DFT results

| Formula | Space group | System | Theory | Remark | Result | experiment |
|---|---|---|---|---|---|---|
| AlBP2 | P-4m2 | -1% uniaxial strain along [110] | r2SCAN+D3(BJ) | - | computed bandgap energy 0.77 eV | - |
| Fe2 Mn1 Si3 | Cmmm, No. 65 | - | MS1 | doubtful: it includes the strain energy of another functional's geometry | formation energy from the elements -0.19 eV/atom | - |
| HfTa2S5Se | P3m1 | - | r2SCAN+D3(BJ) | without LO-TO splitting | ω_max(Γ) 365 cm^-1 | - |
| Mg1 O5 Si1 Zr1 | Cc, No. 9 | - | r2SCAN meta-GGA | - | static dielectric constant 12.2 | - |
| K2RbTlI4 | P2/m | - | HSE06 hybrid DFT | - | computed minimum vertical band gap 4.318 eV | - |
| CuAu-ordered copper aluminum diselenide | - | +1.6% uniaxial strain along [110] | vdW-DF-cx | - | atomic volume 21.4 Å3/atom | unstrained CuAlSe2 (I-42d): volume = 21.54 Å³/atom (diffraction) |
| ordered CdS0.2Se0.2Te0.6 | R3m, No. 160 | -0.8% uniaxial strain along [0001] | DFT (PBEsol) | - | computed minimum vertical band gap 0.147 eV | - |
| IrAgCuAl | F-43m | - | r2SCAN meta-GGA | - | minimum optical phonon frequency ω_min at the Γ point (imaginary modes negative) 133.3 cm^-1 | - |
| AlB2-type yttrium disilicide | - | +0.8% uniaxial strain along [0001] | r2SCAN meta-GGA | - | minimum optical phonon frequency ω_min at the Γ point (imaginary modes negative) 125.5 cm^-1 | - |
| In2Ga2AlN5 | R3m | - | PET-MAD-S 1.6 (machine-learned potential) | - | Voigt–Reuss–Hill shear modulus 81.26 GPa; Young's modulus (Voigt–Reuss–Hill average) 209.9 GPa; c11 294.8 GPa; c12 106.0 GPa; c13 87.38 GPa; c33 362.2 GPa | - |
| Cd2 N2 Zr1 | P-3m1, No. 164 | - | PET-OMAD-S (machine-learned potential) | - | formation energy from the elements -0.61 eV/atom | - |
| magnesium cyanamide | R-3m, No. 166 | +1% uniaxial strain along [0001] | DFT (PBEsol) | - | elastic strain energy 1.085 meV atom⁻¹; σ (uniaxial, tension positive) 3.444 GPa | - |
| F4 Fe1 Li1 | Cmmm, No. 65 | - | r2SCAN meta-GGA | - | formation energy from the elements -2.79 eV/atom | - |
| ordered HgS0.25Se0.25Te0.5 | P3m1, No. 156 | - | OFR2 | - | atomic volume 31.0 Å3/atom | - |
| Zr3Ti3SiAs2 | P-62m | - | SevenNet-0 (machine-learned potential) | - | formation energy from the elements -0.92 eV/atom | - |
| Al1 Nb2 V3 | R-3m, No. 166 | - | DFT-LDA | doubtful: it includes the strain energy of another functional's geometry | formation energy from the elements -0.10 eV/atom | - |
| InSbS4 | P2/m | -1% uniaxial strain along [010] | rVV10 | doubtful: the gap is so narrow that the bands may be crossed or inverted | computed bandgap energy 0.12 eV | - |
| Al1 Cu1 Ru1 | Fmmm, No. 69 | - | r2SCAN meta-GGA | - | lattice parameter a 4.657 Å; b-axis lattice constant 7.695 Å; lattice constant c 8.940 Å; theoretical density 7.945 g cm⁻³; avg. NN distance rNN 2.362 Å | - |
| In7 N3 Sb4 | R3, No. 146 | at 6 GPa | PET-OMAD-S (machine-learned potential) | without LO-TO splitting | ω_max(Γ) 547 cm^-1 | - |
| BaSr5Si2O10 | Fmm2 | - | r2SCAN meta-GGA | - | longest center-to-vertex distance in the Si coordination polyhedron 1.636 Å | - |
| Ni1 V4 Zn1 | P4/mmm, No. 123 | - | HSEsol | - | atomic volume 12.3 Å3/atom | - |
| KCP | Cc | - | HISS+SOC | - | Voigt–Reuss–Hill shear modulus 3.70 GPa; Young's modulus (Voigt–Reuss–Hill average) 9.40 GPa; Poisson's ratio (Hill) 0.272; isotropic aggregate VP 2.840 km/s; polycrystalline transverse sound velocity 1.590 km/s; θD from elastic constants 167.6 K | - |
| ordered Mg0.5Zn0.5O | Pmmn, No. 59 | +1.5% biaxial strain in the (100) plane | PET-OMat-S (machine-learned potential) | - | elastic strain energy 4.290 meV atom⁻¹; half-trace of the in-plane stress tensor (compression negative) 4.608 GPa | - |
| Zr4Si3Ge5 | Cm | - | vdW-DF-cx | - | computed bandgap energy 0.00 eV | - |
| ordered HgSe0.75S0.25 | Amm2, No. 38 | at 1 GPa | MACE-MPA-0 (machine-learned potential) | without LO-TO splitting | ω_max(Γ) 223 cm^-1 | - |
| P1 Pt1 Sr1 | P-6m2, No. 187 | - | HISS | - | minimum optical phonon frequency ω_min at the Γ point (imaginary modes negative) 109.3 cm^-1 | - |
| Se4 Sn2 Te2 V1 | C2/m, No. 12 | on the lattice of VPt2Se4Te2 | TPSS | - | net spin moment 0.19 Bohr magnetons per atom | - |
| As1 Ga1 In2 Sb2 | I-4m2, No. 119 | - | r2SCAN meta-GGA | - | formation energy from the elements -0.27 eV/atom | - |
| ZnSiO3 | Ibam | - | r2SCAN meta-GGA | - | ⟨ε∞⟩ 2.567; mean long-wavelength refractive index 1.602 | ZnSiO3 (amorphous): refractive index = 1.65 (at 589 nm) |
| ordered Ba0.5Sr0.5CaSi0.75Ge0.25 | I4mm, No. 107 | - | r2SCAN meta-GGA | - | directionally averaged hole effective mass (harmonic mean) 0.369 mₑ | - |
| ordered GeS0.2Se0.6Te0.2 | R3m, No. 160 | - | SCAN+rVV10 | - | computed minimum vertical band gap 0.705 eV | - |
| Lu1 Ru2 Si2 Y1 | P4mm, No. 99 | - | PET-OMat-S (machine-learned potential) | - | compression modulus 101 GPa | - |